Calculated properties

We ran PET-OMAD-S (machine-learned potential) on δ′-Ti2N (I41/amd) (-3% biaxial strain in the (001) plane) and found that its atomic volume is 11.8 Å³ per atom. Measurements on unstrained Ti2N (I41/amd) find a volume of 12.58 Å³/atom (diffraction).
We ran PET-MAD-S 1.6 (machine-learned potential) on SnGeSi4 (C222) and found that its atomic volume is 22.8 Å³ per atom.
We ran PET-MAD-S 1.6 (machine-learned potential) on zinc germanium dinitride (ZnGeN₂) (#46) and found that its atomic volume is 13.4 Å³ per atom. When ZnGeN2 (Pna21) is measured, the volume is 11.40 Å³/atom (diffraction).
When NbMoRuCo (Pmmm) (-1% biaxial strain in the (100) plane) is calculated with PET-OMat-S (machine-learned potential), the atomic volume is 14.4 Å³ per atom.
We ran DFT-PBEsol on Lu₄HfO₄Se₄ (#12) and found that its atomic volume is 18.3 Å³ per atom.
When FeNi (#59) is calculated with DFT-PBEsol, the atomic volume is 10.8 Å³ per atom. As measured, FeNi (P4/mmm) has a volume of 11.49 Å³/atom (diffraction).
We ran DFT-PBE on YBi₂FeO₆ (#146) and found that its atomic volume is 14.6 Å³ per atom.
We ran MACE-MPA-0 (machine-learned potential) on Ti₂Au₃In₃ (#38) (P = 3 GPa) and found that its atomic volume is 18.3 Å³ per atom.
We ran SevenNet-l3i5 (machine-learned potential) on ScBN₂ (#160) and found that its atomic volume is 10.1 Å³ per atom.
When Cu₂CdSiSe₄ (#82) is calculated with PET-MAD-S 1.6 (machine-learned potential), the atomic volume is 22.5 Å³ per atom.
We ran DFT-PBEsol on NaLiMn₄S₈ (#216) and found that its atomic volume is 17.3 Å³ per atom.
We ran DFT-PBE on magnesia (MgO) ((001) plane strained biaxially by +1%) and found that its atomic volume is 9.8 Å³ per atom. Experiment gives unstrained MgO (Fm-3m) a volume of 9.34 Å³/atom (296 K, diffraction).